In experiments on unstrained C (diamond, Fd-3m), the smallest direct gap is 7.0 eV (approximate, optical spectrum threshold).
Task: estimate the r2SCAN meta-GGA result for cubic diamond (C) (+1.2% biaxial strain in the (110) plane).
Answer: computed minimum vertical band gap 5.512 eV

Task: estimate the PET-MAD-S 1.6 (machine-learned potential) result for LiBaN [P4_2/mmc, tetragonal].
Answer: elastic stiffness constant C44 12.85 GPa, Hill-averaged Poisson ratio 0.341, polycrystalline P-wave velocity 4.134 km s⁻¹, aggregate shear-wave velocity V_S 2.033 km s⁻¹ and elastic-constant Debye temperature T_D 248.4 K

In experiments on unstrained CdS (P63mc), the band gap is 2.58 eV (at 1.3 K).
Task: estimate the GW (G0W0@HSE06) result for rock-salt CdS [Fm-3m] (+2% biaxial strain in the (001) plane).
Answer: computed minimum vertical band gap 2.697 eV

Q: What does HISS give for Cd2ZnSeTeS [Cc, monoclinic]?
A: The computed band gap is 2.4 eV.